Computed values

| crystal | space group | case | functional | result | observed |
|---|---|---|---|---|---|
| tetragonal LaFe<sub>2</sub>Ge<sub>2</sub> | I4/mmm | +1.6% uniaxial deformation along [100] | HSE06 | computed band-gap energy 0.00 eV | unstrained LaFe2Ge2 (I4/mmm): band gap 0 eV (a metal, no gap) |
| LaLuIr4B4N2 | Cmmm | - | HSE06 | cell volume per atom 12.3 A^3/atom | - |